* 2H-MoTe$_2$, Sb on the Te site (SbTe), x_Sb = 6.25%: LDA computed width of the largest electronic gap close to E$_F$ 0.337 eV, computed gap between the highest occupied and lowest unoccupied levels 0.000 eV; vs observed: undoped MoTe2 (2H, P63/mmc): band gap = 0.88 eV (300 K, infrared measurement at ambient conditions)
* WMoSSe3 [P3m1], neutral W vacancy, under -2% of biaxial strain in the (0001) plane, 24-atom cell, from the pure elements: PET-OMat-S+D3(BJ) (machine-learned potential) defect formation enthalpy ΔH$_f$ 5.01 eV
* zinc-blende SnC [F$\bar{4}$3m, cubic], Bi on the Sn site (BiSn), 1 out of 16: HSE06 (remark: doubtful) total spin magnetic moment of the cell 0.496 Bohr magnetons, largest single-site spin moment (m$_{max}$) 0.019 Bohr magnetons
* TiPS$_3$ [R$\bar{3}$, rhombohedral], sheet, 3 monolayers: optB86b-vdW (remark: doubtful: it includes the strain energy of another functional's geometry) cleavage energy E$_{cl}$ 0.37 J/m2
* TlSbPBr(11$\bar{2}$0) slab [R3m, rhombohedral], 6.0 Å slab: LDA ionization energy 5.18 eV
* MgSn$_2$O$_5$(001) slab [Cmcm, orthorhombic], 5.1 Å slab: PBE+D3(BJ) (remark: doubtful: it includes the strain energy of another functional's geometry) γ$_{surf}$ 1.97 J/m2
* HfTaTe$_4$ [P2/m, monoclinic], Bi on the Te site (BiTe) (next to 2 Hf and 1 Ta), 1 out of 16: rev-vdW-DF2 near-Fermi-level density of states (DOS, window half-width ≈ 0.4 eV) 0.502 states/eV per atom
* AlP$_3$O$_9$ [Cc, monoclinic]: HSE06@PBE computed band gap E$_g$ 7.65 eV
* Sb$_2$S$_3$ [R$\bar{3}$m, rhombohedral], sheet, 2 monolayers: PBE+D3(BJ) average distance from each atom to its closest neighbor 2.704 Å, out-of-plane distance between the outermost atoms 15.58 Å, mean interlayer d-spacing 9.089 Å
* PtSeTe [P3m1, trigonal], neutral Se-on-Te antisite (SeTe), 27 atoms per supercell: r2SCAN+D3(BJ) avg. 1NN radial relaxation around the defect (+ outward, − inward) -0.011 Å, maximum host-atom displacement Δr$_{max}$ 0.044 Å
* Sc$_2$TaNbO$_8$ [P2, monoclinic]: r2SCAN (remark: doubtful: it includes the strain energy of another functional's geometry) energy of mixing ΔE$_{mix}$ (reference states: ScTaO$_4$ and ScNbO$_4$, both in space group P2/c) 0.004 meV atom⁻¹
* CSi$_7$ [Amm2, orthorhombic], neutral C vacancy (VC), 32 atoms per supercell: PBE near-Fermi-level density of states (DOS, window half-width ≈ 0.4 eV) 0.210 states/eV per atom
* ZrHf2GeO8 [Pmm2]: r2SCAN0 computed band gap E$_g$ 6.59 eV
* Ga$_2$AlAs$_3$(11$\bar{2}$0) slab [P3m1, trigonal], 4.1 Å slab: PBE+D4 computed minimum direct band gap 1.841 eV
* MoSi2-type Hf2Cu [I4/mmm]: PBE length of lattice vector a 3.177 Å, lattice parameter c 11.18 Å, mass density 12.38 g/cm3, average distance from each atom to its closest neighbor 2.848 Å, smallest interatomic separation 2.848 Å; vs observed: a = 3.164, c = 11.153 Å (C11b)
* ZrNi$_4$As$_2$(001) slab [P4$_2$/mnm, tetragonal], 3.7 Å slab: PBEsol work function Φ 4.63 eV
* NbZn$_3$, (111) film, film thickness ~9 Å: PBE computed band gap E$_g$ 0.00 eV
* 1T-HfS$_2$ [P$\bar{3}$m1, trigonal], sheet, 2 monolayers: PBE effective mass of electrons 0.41 mₑ
* HfMoC [P3m1, trigonal]: PBE (remark: without LO-TO splitting) ω$_{max}$(Γ) 612 cm^-1
* NbSiAs, (100) film, film thickness ~10 Å: PBE near-Fermi-level density of states (DOS, window half-width ≈ 0.2 eV) 0.411 states/eV per atom
* MgCdS$_2$(11$\bar{2}$0) slab [P3m1, trigonal], 8.1 Å slab: PBEsol computed band gap E$_g$ 2.49 eV
* 2H-PbI$_2$ [P$\bar{3}$m1, trigonal], sheet, thickness 1 layer: PBE+D3(BJ) electron affinity (EA) 3.74 eV
* wurtzite ZnO(10$\bar{1}$0) slab [P6$_3$mc, hexagonal], 8.4 Å slab: PBE ionization energy 5.77 eV; vs observed: ionisation energy = 7.82 eV ((10-10) face)
* CsScMoWO$_8$ [P3m1, trigonal]: LDA (remark: doubtful: it includes the strain energy of another functional's geometry) energy of mixing ΔE$_{mix}$ (reference states: CsScMo$_2$O$_8$ and CsScW$_2$O$_8$, both in space group P$\bar{3}$m1) 0.056 meV atom⁻¹